Computed values

When monoclinic Ta₂W₂Ge₃Si₅ in Pm, No. 6 (+3.6% uniaxial strain along [001]) is calculated with DFT-LDA, the computed band gap Eg is 0.0 eV.
When MgZnGe2O4 in Cm is calculated with HSE06@PBE, the computed band gap Eg is 1.9 eV.
When orthorhombic Ba₂OI₂ in Cmmm, No. 65 (+2% uniaxial strain along [010], other dimensions held) is calculated with HSE06@PBE, the computed band gap Eg is 3.6 eV.
We ran DFT (PBEsol) on hexagonal CsLaTi₂Te₆ in P6̄m2, No. 187 and found that its computed band gap Eg is 0.0 eV.
We ran DFT (PBEsol) on tetragonal Al₃InN₄ in I4/mmm, No. 139 (+2.4% uniaxial strain along [001], other dimensions held) and found that its computed band gap Eg is 1.9 eV.
When monoclinic InGaAl₂As₃Sb in P2₁, No. 4 (at 6 GPa) is calculated with DFT (PBEsol), the computed band gap Eg is 0.8 eV.
We ran rev-vdW-DF2 on orthorhombic WMo₃Te₈ in Imm2, No. 44 (-1.2% biaxial strain in the (001) plane) and found that its computed band gap Eg is 0.7 eV.
We ran r2SCAN meta-GGA on monoclinic TaNbS₅ in P2₁/m, No. 11 and found that its computed band gap Eg is 1.2 eV.
When orthorhombic In₃AlP₄ in Amm2, No. 38 is calculated with HSE06@PBE, the computed band gap Eg is 1.6 eV. Experiment gives In3AlP4 (alloy, P63mc) a band gap of 2.05 eV (nanostructure, 300 K, cathodoluminescence).
When Ga4SeS3 in P3m1 (-2.4% biaxial strain in the (0001) plane) is calculated with PBE+D3(BJ), the computed band gap Eg is 1.6 eV.
When monoclinic HfZr₂Ti₃N₆ in Cm, No. 8 is calculated with r2SCAN meta-GGA, the computed band gap Eg is 0.0 eV.
We ran DFT (PBE) on triclinic Te₄Se₅ in P1, No. 1 (+1.5% biaxial strain in the (100) plane, other dimensions held) and found that its computed band gap Eg is 0.0 eV.
We ran DFT (PBE) on monoclinic Pd₂MgNiO₄ in C2/m, No. 12 and found that its computed band gap Eg is 0.0 eV.
We ran PBE0@PBE on a nanosheet of Bi₂Te₂Se (+1.6% biaxial strain in its plane) and found that its computed band gap Eg is 1.8 eV.
When rhombohedral CaBi₂SnO₆ in R3̄, No. 148 (+1.5% biaxial strain in the (0001) plane, other dimensions held) is calculated with HSE06 hybrid DFT, the computed band gap Eg is 4.1 eV.
When trigonal Ag₂LiCl₂Br in P3m1, No. 156 (+3% biaxial strain in the (0001) plane, other dimensions held) is calculated with GLLB-SC, the computed band gap Eg is 3.6 eV.
We ran r2SCAN meta-GGA on rhombohedral Na₂BiSbO₆ in R3, No. 146 and found that its computed band gap Eg is 2.1 eV.
When monoclinic AlB₂N₃ in Cm, No. 8 (+1.2% biaxial strain in the (001) plane) is calculated with HSE06@PBE, the computed band gap Eg is 4.3 eV.
When orthorhombic ZrS₂ (zirconium(IV) sulfide) in Pca2₁, No. 29 is calculated with HSE06 hybrid DFT, the computed band gap Eg is 1.8 eV. As measured, ZrS2 (phase not stated) has a band gap of 1.68 eV (indirect).
We ran DFT (PBEsol) on YScAl2O6 in Imm2 and found that its computed band gap Eg is 3.8 eV.
We ran PBE0 on tetragonal La₃Ti₂N₃O₄ in I4̄m2, No. 119 and found that its computed band gap Eg is 3.0 eV.
When orthorhombic AgGaSiO₄ in I2₁2₁2₁, No. 24 (at 3 GPa) is calculated with B3LYP, the computed band gap Eg is 3.2 eV.
When InGaN2 in P-4m2 is calculated with MS2, the computed band gap Eg is 0.3 eV. When In0.5Ga0.5N (alloy, wurtzite, P63mc) is measured, the band gap is 1.75 eV (film, 295 K, optical absorption).
When Li4Mg in C2/m (+1.5% biaxial strain in the (001) plane) is calculated with LDA (VWN), the computed band gap Eg is 0.0 eV.
When cubic perovskite lead metastannate (started as Pm-3m) is calculated with HSE06 hybrid DFT, the computed band gap Eg is 2.2 eV. Experimentally, PbSnO3 (Fd-3m) has a band gap of 2.8 eV (powder, UV-vis diffuse reflectance).
When tetragonal HfZr₂CN₂ in I4mm, No. 107 is calculated with LDA (VWN), the computed band gap Eg is 0.0 eV.
When monoclinic La₂YLuO₆ in Pm, No. 6 (-3% uniaxial strain along [001]) is calculated with PBE0@PBE, the computed band gap Eg is 6.6 eV.
When trigonal EuSnN₂ in P3m1, No. 156 is calculated with DFT (PBEsol), the computed band gap Eg is 0.0 eV.
We ran HSE06@PBE on orthorhombic SiGe₃O₈ in Immm, No. 71 (+3% biaxial strain in the (001) plane, other dimensions held) and found that its computed band gap Eg is 3.2 eV.
When orthorhombic Au₃Cu₃Sn₂ in Amm2, No. 38 (+4.5% uniaxial strain along [100], other dimensions held) is calculated with DFT-LDA, the computed band gap Eg is 0.0 eV.
We ran HSE06@PBE on KAsF6 in R-3 and found that its computed band gap Eg is 7.7 eV.
We ran DFT (PBEsol) on monoclinic ZrW₂Mo in P2/m, No. 10 and found that its computed band gap Eg is 0.0 eV.